DFT results

LDA predicts that MnTe (Cmc2_1, orthorhombic) (ε_biax = -2.4% in the (100) plane) has a largest spin moment on one atom of 4.446 μB. In experiments on unstrained MnTe (NiAs type, P63/mmc), the ordered moment is 5 μB (for Mn).
HSE06 predicts that WVTe4 (R3m, rhombohedral) has a largest spin moment on one atom of 1.487 μB.
PBEsol gives L12 TiCo3 (Pm-3m, cubic) (ε_biax = -1.2% in the (110) plane) a largest spin moment on one atom of 0.184 μB.
LDA gives CoSr2I6 (C2/m) a largest spin moment on one atom of 2.245 μB.
r2SCAN gives BeMn3Te4 (P3m1, trigonal) (remark: not the ground state) a largest spin moment on one atom of 4.609 μB.
rVV10 gives CoFeO3 (R3c) a largest spin moment on one atom of 1.153 μB.
r2SCAN gives rhombohedral BiFeO3 (-0.5% axial strain in the [0001] direction) a largest spin moment on one atom of 3.880 μB. In the lab, BiFeO3 (R3c) shows an ordered moment of 3.9 μB (for Fe, give or take 0.2, including the spin that spreads onto neighbouring oxygen, at 5 K, by inelastic neutron scattering, on a single crystal).
WC predicts that VInF3 (Pm-3m, cubic) has a largest spin moment on one atom of 2.162 μB.
PBEsol+SOC gives Eu2FeH6 (Fm-3m) (+1% biaxial strain in the (001) plane) a largest spin moment on one atom of 6.512 μB and a largest orbital moment on one atom, in size of 0.385 μB.
HSE06 predicts that FeO2 (P42nm) (+1.6% uniaxial strain along [100], other dimensions held) has a largest spin moment on one atom of 1.897 μB.
HSE06 gives Co3NiF4Br4 (Cm, monoclinic) a largest spin moment on one atom of 2.671 μB.
HSE06 predicts that Ba2V2Se2OF2 (I4/mmm, tetragonal) (+0.75% axial strain in the [100] direction) (remark: not the ground state) has a largest spin moment on one atom of 2.395 μB, an energy relative to the unstrained cell of 0.417 meV/atom and a uniaxial stress, positive in tension of 0.905 GPa.
rVV10 gives CuSiSO2 (Pmc21) (at 2 GPa) (remark: doubtful: the k-mesh, or the interpolation on it, may be too coarse) a largest spin moment on one atom of 0.231 μB.
PBEsol+SOC predicts that NaFeO6Br (P312, trigonal) (using the NaFeO6I cell parameters) has a largest spin moment on one atom of 1.748 μB and a largest orbital moment on one atom, in size of 0.001 μB.
LDA+U predicts that La2Mn2O3Te2 (I4/mmm) (-2.4% biaxial strain in the (100) plane, other dimensions held) has a largest spin moment on one atom of 4.423 μB.
rVV10 gives NiGa2S4 (C2/m) a largest spin moment on one atom of 1.201 μB.
r2SCAN gives MnTiF6 (P-1, triclinic) a largest spin moment on one atom of 4.582 μB.
r²SCAN+D3(BJ) gives SrTiF5 (C2/c, monoclinic) (under an applied pressure of 3 GPa) a largest spin moment on one atom of 0.747 μB.
LDA gives VS2 (P63/mmc) (on the lattice of NbS2) a largest spin moment on one atom of 0.422 μB.
r2SCAN gives CsErTe2 (R-3m, rhombohedral) (remark: not the ground state; doubtful: the cell isn't fully relaxed) a largest spin moment on one atom of 2.872 μB.
r2SCAN predicts that Mg3Sc4Rh (P4/mmm) (remark: doubtful) has a largest spin moment on one atom of 0.230 μB.
MS1 predicts that ordered MnS0.5Te0.5 (Pmn2_1, orthorhombic) (under an applied pressure of 1.5 GPa) has a largest spin moment on one atom of 4.496 μB.
HISS gives ZnRhF6 (R-3, rhombohedral) (ε_biax = +2.4% in the (0001) plane) a largest spin moment on one atom of 0.720 μB, an energy relative to the unstrained cell of 1.492 meV/atom and a mean in-plane stress, positive in tension of 0.775 GPa.
SCAN+rVV10 predicts that VInSbF6 (P3, trigonal) has a largest spin moment on one atom of 2.654 μB.
HSE06 predicts that CdHgVO4 (Cm, monoclinic) has a largest spin moment on one atom of 0.803 μB.
HSE06 predicts that KMnF2Cl2 (P4/mmm) has a largest spin moment on one atom of 3.983 μB.
HISS predicts that TiBr3 (R-3) has a largest spin moment on one atom of 0.926 μB.
HSE12 predicts that EuC2 (I4/mmm, tetragonal) has a largest spin moment on one atom of 6.896 μB.
LDA+U+SOC predicts that GdScO2 (R-3m, rhombohedral) (under an applied pressure of 8 GPa) has a largest spin moment on one atom of 6.810 μB and a largest orbital moment on one atom, in size of 0.014 μB.
r2SCAN predicts that TiVRhGa (F-43m, cubic) has a largest spin moment on one atom of 2.423 μB.
r²SCAN+rVV10 gives MgFe2O3 (C2/m) (at 1.5 GPa) (remark: not the ground state) a largest spin moment on one atom of 3.484 μB.
HISS predicts that Ba2LaRuO6 (R-3, rhombohedral) (ε_biax = +0.75% in the (0001) plane) (remark: not the ground state) has a largest spin moment on one atom of 1.982 μB, an energy relative to the unstrained cell of 1.130 meV/atom and a mean in-plane stress, positive in tension of 1.575 GPa. As measured, unstrained Ba2LaRuO6 (P-1) has an ordered moment of 1.96 μB (powder, for Ru, neutron diffraction).